formula, space group, case, theory, remark, result, experiment
Nb1 Te2, -, free-standing 2D crystal, GGA-PBEsol, -, density of states within about 0.2 eV of the Fermi level 0.632 states/eV per atom, -
O6 Sn1 Sr2 Ti1, I4/m, -1% isotropic strain within the (100) plane, LDA, -, calculated band gap 3.12 eV, -
Ag1 Bi1 I1 P1, R3m, -, MACE-MPA-0+D3(BJ) (machine-learned potential), -, elastic constant C44 9.54 GPa; Poisson's ratio (Hill average) 0.403; longitudinal speed of sound in a polycrystal 2.668 km/s; transverse speed of sound in a polycrystal 1.077 km/s; elastic Debye temperature 122.4 K, -
In4 S3 Se3, P2/m, -1.5% isotropic strain within the (001) plane, SevenNet-0+D3(BJ) (machine-learned potential), -, "energy relative to the unstrained cell 3.482 meV/atom; mean in-plane stress, positive in tension -1.586 GPa", -
Ga1 In3 Se3 Te1, P3m1, under uniaxial strain of -1% in the [112̄0] direction, MACE-MPA-0+D3(BJ) (machine-learned potential), -, "energy relative to the unstrained cell 0.528 meV/atom; uniaxial stress, positive in tension -0.571 GPa", -
Zr2N2O, I4/mmm, -, GGA-PBE, -, density 4.188 g/cm³; mean distance to the nearest neighbour 2.048 Å; lattice constant a 4.027 Å; lattice constant c 11.08 Å; mean distance from the Zr site to its 4 nearest neighbours 2.117 Å, -
Ge2 Si2 Ti1 W1, P4mm, -, MACE-MPA-0 (machine-learned potential), -, shear modulus (Hill average) 99.18 GPa; Young's modulus (Hill average) 240.6 GPa; elastic constant C11 230.2 GPa; elastic constant C12 104.3 GPa; elastic constant C13 69.50 GPa; elastic constant C33 313.0 GPa, -
K2TlIn, F-43m, -2.4% uniaxial strain along [110], PET-MAD-S 1.6 (machine-learned potential), -, "energy relative to the unstrained cell 1.267 meV/atom; uniaxial stress, positive in tension -0.538 GPa", -
CdSn2O3, C2/m, -, HSEsol, -, calculated band gap 1.79 eV, -
Co1 Ni2 Si6, Immm, under uniaxial strain of +3% in the [100] direction, GGA-PBEsol, -, lattice constant a 3.892 Å; lattice constant b 5.263 Å; lattice constant c 11.33 Å; density 4.934 g/cm³; mean distance to the nearest neighbour 2.305 Å; shortest distance from Co to its first shell of neighbours 2.292 Å, -
S2 W1, P6₃/mmc, +1.2% isotropic strain within the (0001) plane, PET-OMat-S+D3(BJ) (machine-learned potential), -, "energy relative to the unstrained cell 4.225 meV/atom; mean in-plane stress, positive in tension 3.145 GPa", -
Lu1 O2 Rb1, R3̄m, -, PET-MAD-S 1.6+D3(BJ) (machine-learned potential), -, volume 16.0 Å³ per atom, volume = 15.98 Å³/atom (diffraction)
Li2NbAsO6, R-3, -, WC, -, hole mass (harmonic mean over directions) 2.181 m_e, -
GeSc2SeTe3, Imm2, -2.4% biaxial strain in the (001) plane, SevenNet-l3i5 (machine-learned potential), -, volume 27.3 Å³ per atom, -
Hf6 Ni1 Sb2, P6̄2m, -, GGA-PBEsol, -, lattice constant a 7.622 Å; lattice constant c 3.573 Å; density 12.68 g/cm³; mean distance to the nearest neighbour 2.770 Å; shortest distance from Ni to its first shell of neighbours 2.559 Å; longest distance from Ni to its first shell of neighbours 2.559 Å, "a = 7.656, c = 3.621 Å (single crystal, single-crystal X-ray diffraction)"
Ga1 In1 N2, P4̄m2, -1% isotropic strain within the (001) plane, SevenNet-0 (machine-learned potential), without LO-TO splitting, highest zone-center phonon frequency 598 cm⁻¹, -
Al1 Cu4 In3 O8, P2/m, under an applied pressure of 6 GPa, r²SCAN, doubtful, hole mass (harmonic mean over directions) 1.454 m_e, -
KBaHfBiO6, F-43m, at 12 GPa, PBEsol+D3(BJ)-ATM, -, volume 13.2 Å³ per atom, -
Mo1 S4 Zr1, -, "free-standing 2D crystal, biaxial in-plane strain ε = +1.2%", optB88-vdW, -, electron affinity 6.25 eV, -
Na5GdO4, Pmmn, -, PBE+U, -, formation energy -2.05 eV per atom, -
Ga1 La1 Ni2 Si1, I4mm, -, GGA-PBEsol, -, density of states within about 0.2 eV of the Fermi level 0.928 states/eV per atom, -
Al2 Ga1 In1 N4, P3m1, -, rSCAN, -, mean electron effective mass 0.23 electron masses, -
Re1 Se8 W3, P6̄m2, "uniaxial [112̄0] strain of +1.6%, laterally clamped", LDA, -, density of states within about 0.4 eV of the Fermi level 0.257 states/eV per atom; largest spin moment on one atom 0.000 μB, -
Al1 Ba4 Ga3 H4 Si4, P3m1, with the lattice vectors of Sr₄AlGa₃Si₄H₄, HSE06, -, calculated band gap 0.90 eV, -